Computed values

## CdI2-type palladium ditelluride, neutral interstitial palladium, 27-atom cell
PBEsol results
largest shift of a host atom: 0.202 Å

## InGaN2 in P3m1, neutral H interstitial, 36-atom cell, from the pure elements
MACE-MPA-0 (machine-learned potential) results
formation energy: 0.79 eV

## LiFeP in P4/nmm, (100) surface, 3.6 Å film
PBE results
remark: doubtful
work function: 3.96 eV

## Ge2STe in Pmc21
PBE0@PBE results
calculated band gap: 1.69 eV

## InAlN2 in I-42d, under +1.2% of biaxial strain in the (001) plane (on the ordered crystal's own axes)
PBEsol results
lattice constant a: 4.756 Å
lattice constant c: 9.064 Å

## InGaSe2 in P-6m2
r²SCAN+D3(BJ) results
lattice constant a: 3.881 Å
lattice constant c: 16.56 Å

## CdHgTe2 in P-4m2, neutral mercury-on-cadmium antisite, 32-atom cell, from the pure elements
PET-OMAD-S (machine-learned potential) results
formation energy: 0.49 eV

## WZ indium phosphide (11-20) surface, 4.2 Å film
PBE+D4 results
ionization energy: 5.59 eV
observed: InP (F-43m): ionisation energy = 5.7 eV (photoemission threshold)

## InGa3AlP2As3 in Cm
PET-OMAD-S (machine-learned potential) results
volume: 22.7 Å³ per atom

## TaPbS2 (11-20) surface in P63/mmc, 6.6 Å film
PBE results
work function: 4.11 eV

## NaAlSi in P4/nmm
MACE-MPA-0 (machine-learned potential) results
volume: 20.4 Å³ per atom
observed: volume = 21.03 Å³/atom (diffraction)

## In2PBr in Pmn21
PBE+rVV10L results
remark: doubtful: the k-points may have missed a band edge, or a crossing of bands
calculated band gap: 0.29 eV

## LiAg2 (0001) surface in P-3m1, 20.5 Å film
PBE results
mean distance to the nearest neighbour: 2.763 Å
distance between the film's outermost nuclei: 18.04 Å
shortest distance between two atoms: 2.744 Å

## NiFe (110) surface in P4mm, 3.5 Å film
PBE results
density of states within about 0.2 eV of the Fermi level: 1.179 states/eV per atom
spin polarisation near the Fermi level: -63.06 %
largest spin moment on one atom: 2.933 μB

## WS2 in P63/mmc, sheet, 1 layer
rVV10 results
remark: doubtful: it includes the strain energy of another functional's geometry
formation energy: -0.80 eV per atom

## Cu2FeGeS4 in I-42m, neutral Ge vacancy, 32-atom cell
r²SCAN results
remark: not the ground state
density of states within about 0.4 eV of the Fermi level: 0.320 states/eV per atom
spin polarisation near the Fermi level: 24.39 %
net spin moment of the cell: 15.79 μB
largest spin moment on one atom: 3.274 μB